Within r2SCAN+D4, the (102) facet of As1 Sc1 Te1 (space group Pnma, orthorhombic) (remark: may be polar) is found to have a γ_surf of 0.74 J/m².
Within r2SCAN meta-GGA, Ge1 Mg2 N4 Si1 (space group Pc, monoclinic) (temperature: 300) is found to have a c-axis κ_lat at room temperature from first-principles Boltzmann transport (r²SCAN) of 57.25 W m-1 K-1 and a relative increase in r²SCAN κ_lat at room temperature on removing phonon-isotope scattering of 7.1 %.
Within r2SCAN with the gap of HSE06, with independent particles, CdI2-type zirconium diselenide is found to have an Im(ñ) of the film at 248 nm of 1.51 and a refractive index n of the film at 248 nm of 3.09.
Within r2SCAN+U, pyrochlore yttrium pyrogermanate is found to have a formation energy from the elements of -2.95 eV atom⁻¹.
As2 Ni1 O4 (space group P42/mbc, tetragonal) was studied in r2SCAN+U, where its frequency of the softest optical mode at the Brillouin-zone center equals 57 cm^-1.
Within r2SCAN meta-GGA, the (100) surface of PdSb2 (space group Pa-3) is found to have an electron work function of 4.57 eV.
chalcopyrite silver gallium telluride was studied in HSE06 hybrid DFT, where its theoretical minimum direct band gap equals 1.25 eV. In experiments on it, the band gap is 1.32 eV.
ordered Mg0.5Hg0.5Te (space group I-42d, tetragonal) (temperature: 300) was studied in HSE06 hybrid DFT, where its phonon thermal conductivity along c at room temperature from Boltzmann transport calculations with the HSE06 hybrid functional equals 1.20 W m-1 K-1.
The (11-20) surface of CdZnTeSe (space group R3m) was studied in r2SCAN meta-GGA, where its valence band maximum below the vacuum level equals 5.67 eV.
Within a model fitted to full electron-phonon transport (PBEsol, on bands fitted to HSE06's, with spin-orbit coupling), Cd1 P4 Si2 Zn1 (space group I-4, tetragonal) is found to have a maximum n-type power factor (direction-averaged, from a model fitted to full matrix elements) of 17 μW/(cm K²).
Li2 O11 Ta4 (space group R-3c, rhombohedral) was studied in r2SCAN+rVV10, where its formation energy from the elements equals -3.01 eV atom⁻¹.
The (013) facet of Th2S3-type titanium sesquioxide (space group Pnma, orthorhombic) was studied in r2SCAN meta-GGA, where its γ_surf equals 1.48 J/m².
Ca2Pd2Cu (space group Immm) was studied in r2SCAN meta-GGA, where its G-modulus equals 29 GPa and its modulus of elasticity equals 78 GPa.
Within r2SCAN+rVV10, the (203) facet of In5 Pb1 Sb3 Te1 (space group P1, triclinic) is found to have a γ_surf of 0.48 J/m².
Within Boltzmann equation in r2SCAN, with Hf's mass set to 91.2, Mg2HfO4 (space group C2/m) (temperature: 300, mass of: Hf, mass: 91.2) is found to have an orientation-averaged phonon thermal conductivity at room temperature from the Boltzmann transport equation using r²SCAN and a modified mass for one element of 14.65 W m-1 K-1, a lattice thermal conductivity along the most conductive direction at room temperature (BTE, r2SCAN, atomic mass of one element changed) of 18.91 W m-1 K-1, a lattice thermal conductivity along the least conductive direction at room temperature (BTE, r2SCAN, one element's atomic mass modified) of 9.57 W m-1 K-1, a lattice thermal conductivity anisotropy κ_max/κ_min at room temperature with one element's mass changed (BTE, r2SCAN) of 1.98, an isotopically pure average lattice thermal conductivity at room temperature (r2SCAN, BTE, one element's mass changed) of 14.76 W m-1 K-1 and a mean relative phonon linewidth at room temperature (BTE, r2SCAN, one element's mass changed) of 1.95 %.
Cr23C6-type Co23B6 was studied in r2SCAN meta-GGA, where its density ρ equals 8.45 g/cm^3, its decomposition energy (negative if stable) equals 34 meV atom⁻¹, its E_coh equals 5.11 eV atom⁻¹ and its density of states at the Fermi level equals 0.78 per eV per atom.
The (100) facet of Ag2 Se1 Sn1 Te2 (space group Cmc21, orthorhombic) was studied in r2SCAN meta-GGA, where its valence band maximum below the vacuum level equals 5.08 eV.
The (211) facet of Ir1 Ni1 Zr1 (space group Imma, orthorhombic) (NSP calculation) was studied in r2SCAN meta-GGA, where its γ_surf equals 2.23 J/m².
Within r2SCAN+U, magnesium metavanadate (space group C2/c, monoclinic) is found to have a formation energy from the elements of -2.55 eV atom⁻¹. In experiments on MgV2O6 (C2/m), the formation enthalpy is -2202 kJ/mol (298 K).
Within HSE06 hybrid DFT, Pb2TeS (space group R-3m) is found to have a theoretical energy gap of 0.98 eV.
MgMo2O4 (space group Fd-3m) was studied in Boltzmann equation in r2SCAN+U (remark: without scattering by spins), where its r2SCAN+U Boltzmann-transport phonon thermal conductivity anisotropy factor (highest/lowest direction) at room temperature equals 1.00, its minimum over directions of the lattice thermal conductivity κ_l at room temperature from Boltzmann transport using r2SCAN with a Hubbard U correction equals 30.79 W m-1 K-1 and its average lattice thermal conductivity at room temperature (r2SCAN+U) equals 30.8 W m-1 K-1.
Ag2 Mg1 S1 Se3 Si1 (space group Cm, monoclinic) was studied in HSE06 hybrid DFT, where its theoretical minimum direct band gap equals 1.99 eV.
Within DD-RSH-CAM with spin-orbit coupling, Al1 In2 P3 (space group I-4m2, tetragonal) is found to have a theoretical energy gap of 2.14 eV.
Within DD-r2SCANH with spin-orbit coupling, Ga2 Mg1 N4 Si1 (space group Pmn21, orthorhombic) is found to have a theoretical energy gap of 5.26 eV.
Within r2SCAN+rVV10, Ga1 In1 Se4 Zn1 (space group I-4, tetragonal) is found to have a formation energy from the elements of -0.75 eV atom⁻¹.
Within r2SCANh, As3 Ca2 Ge2 P1 (space group C2, monoclinic) (remark: without LO-TO splitting) is found to have a top zone-centre optical mode of 392 cm^-1.
Within HSE06 hybrid DFT, cadmium metagermanate (space group C2/c, monoclinic) is found to have a formation energy from the elements of -1.51 eV atom⁻¹.
Within r2SCAN+rVV10, SnGeO4 (space group Cmmm) is found to have a density ρ of 6.67 g/cm^3, a decomposition energy (negative if stable) of 50 meV atom⁻¹ and an E_coh of 5.03 eV atom⁻¹.
Within r2SCAN meta-GGA, Al1 Ga1 Mg1 Te4 (space group I-4, tetragonal) is found to have a high-frequency dielectric constant ε_∞ (r2SCAN) of 6.93.
TlSe-type InGaSe2 (space group I4/mcm) was studied in r2SCAN+rVV10, from the Fermi surface, where its average unscreened plasma frequency equals 0.44 eV.
Within r2SCAN meta-GGA, ReGe2 (space group C2/m) (remark: with spin-orbit coupling) is found to have a decomposition energy (negative if stable) of 55 meV atom⁻¹.
Cu1 Hg2 Se3 (space group Cc, monoclinic) was studied in r2SCAN meta-GGA, where its formation energy from the elements equals -0.20 eV atom⁻¹.